DFT results

At the HSE level, BaEr₂CuO₅ (Immm, #71) (remark: doubtful) shows a theoretical band gap of 2.20 eV. According to rSCAN, famatinite-type In₃GaAs₄ (I4̄2m, #121) has a theoretical band gap of 0.19 eV. As measured, In3GaAs4 (alloy, F-43m) has a band gap of 0.57 eV (13 K, photoluminescence). According to HSE, MgCdZnSe₃ (P6₃mc, #186) (under 6 GPa pressure) has a theoretical band gap of 2.38 eV. According to HSE, 4H-GeC (P6₃mc, #186) (-4.5% strain along [0001], no Poisson relaxation) has a theoretical band gap of 2.61 eV. At the HSE level, La3Mg4Lu (P4/mmm) (+2.25% biaxial strain in the (001) plane, other dimensions held) shows a theoretical band gap of 0.00 eV. According to r²SCAN, Cs₄CuHgAs₂ (C2/m, #12) has a theoretical band gap of 0.00 eV. At the r²SCAN level, Zr5NbC5 (C2/m) shows a theoretical band gap of 0.00 eV. At the r²SCAN level, PbMnZnF₆ (P312, #149) (cell parameters taken from BaMnZnF₆) shows a theoretical band gap of 2.72 eV. According to GAM, Ta₃Pd (Cmcm, #63) has a theoretical band gap of 0.00 eV. At the HSE level, Al₃MoRu₂ (P4/mmm, #123) shows a theoretical band gap of 0.00 eV. At the M08-SO level, AgTaO₃ (C2/m, #12) (under 1.5 GPa pressure) shows a theoretical band gap of 6.18 eV. According to HSE06+D3(BJ), AgSbS₁₆F₆ (C2/c, #15) (under 1.5 GPa pressure) has a theoretical band gap of 3.50 eV. At the MS1 level, Cd₂GeSe₄ (I4̄2m, #121) shows a theoretical band gap of 1.78 eV. According to LDA, Ir3Ag4Cu (P2/m) has a theoretical band gap of 0.00 eV. At the HSE level, D03 Cu₃Al ([111] axis strained uniaxially by +0.5%) shows a theoretical band gap of 0.00 eV. According to PBEsol+SOC, IrNi₇ (Fm3̄m, #225) has a theoretical band gap of 0.00 eV.